Calculated properties

| crystal | symmetry | case | theory | remark | result | experiment |
|---|---|---|---|---|---|---|
| Mo₂Ta₂CN | P2/m, no. 10 | - | DFT-r2SCAN | - | formation energy -0.52 eV per atom | - |
| LiSbSe2 | Pmmn | - | HSE06@PBE | - | calculated band gap 0.57 eV | - |
| Ge2TeS3 | C2 | - | DFT-PBE | - | mean electron effective mass 0.88 electron masses | - |
| CoIr | R-3m | 1 + 1 superlattice | DFT-PBE | not the ground state | resistivity times mean free path, ρλ (mean over directions) 4.311 10⁻¹⁶ Ω m²; resistivity times mean free path, ρλ (in the basal plane) 4.209 10⁻¹⁶ Ω m²; resistivity times mean free path, ρλ (along c) 4.531 10⁻¹⁶ Ω m² | - |
| Al3Ga3P2As2Sb2 | Pc | 2 + 2 superlattice | DFT-PBEsol | - | calculated band gap 0.84 eV | - |
| zinc-blende GaSb | F-43m | - | DFT (LDA) | - | volume 27.7 Å³ per atom | - |
| GaS | - | two-dimensional (2D) nanosheet, bilayer, 180° twist, S on top of Ga | PBE+D3(BJ) | - | binding energy of the two layers 0.277 J/m² | - |
| ZnCd₂SeSTe | Pmn2₁, no. 31 | 2/2 superlattice | SevenNet-0 (machine-learned potential) | - | bulk modulus 44 GPa | - |
| MoSe2 | - | sheet, two layers, parallel, Se over a hollow | GLLB-SC | - | calculated band gap 1.68 eV | - |
| RuNiGeSi | P1, no. 1 | 4/4 superlattice | DFT-PBE | - | volume 13.2 Å³ per atom | - |
| NiFeB₂ | Amm2, no. 38 | - | DFT-PBE | doubtful | volume 8.0 Å³ per atom | - |
| MgCdZn2O4 | P4/mmm | 1 + 1 superlattice | SevenNet-l3i5 (machine-learned potential) | - | elastic constant C44 59.98 GPa | - |
| CoCuAl2 | P21 | - | PET-OMat-S (machine-learned potential) | - | volume 12.7 Å³ per atom | - |
| SnGe3TeSe2S | Pm | 2 + 2 superlattice | rev-vdW-DF2 | - | formation energy -0.26 eV per atom | - |
| InTlK₂O₂Se₂ | Pmm2, no. 25 | 1/1 superlattice | DFT-PBEsol | - | density of states within about 0.4 eV of the Fermi level 0.207 states/eV per atom | - |
| PtCs₂C₂ | P3̄m1, no. 164 | - | PET-OMAD-S (machine-learned potential) | - | volume 28.0 Å³ per atom | volume = 28.71 Å³/atom (diffraction) |
| AlBP2 | P3m1 | - | WC | - | mean electron effective mass 0.28 electron masses | - |
| WTaSe₂S₂ | P6̄m2, no. 187 | 2/2 superlattice | PBE+D3(BJ) | doubtful | density of states within about 0.4 eV of the Fermi level 0.385 states/eV per atom | - |
| hexagonal Y₂O₃ | P3̄m1, no. 164 | - | mBJ | - | calculated band gap 5.49 eV | Y2O3 (cubic, Ia-3): band gap = 5.6 eV |
| Zn₂HgCdS₄ | P3m1, no. 156 | 2/2 superlattice | Stillinger-Weber (force field) | - | volume 22.2 Å³ per atom | - |
| PtS₂ | - | two-dimensional (2D) nanosheet | HSE06@PBE | - | ionization potential 6.99 eV | - |
| Al₂IrCo | P4/mmm, no. 123 | - | DFT-PBEsol | - | formation energy -0.77 eV per atom | - |
| Ga₂InScO₆ | R3, no. 146 | 1/1 superlattice | revPBE | doubtful: it includes the strain energy of another functional's geometry | formation energy -1.98 eV per atom | - |
| Ge₂SnSiO₈ | P1, no. 1 | 2/2 superlattice | DFT-PBEsol | - | mean electron effective mass 0.56 electron masses | - |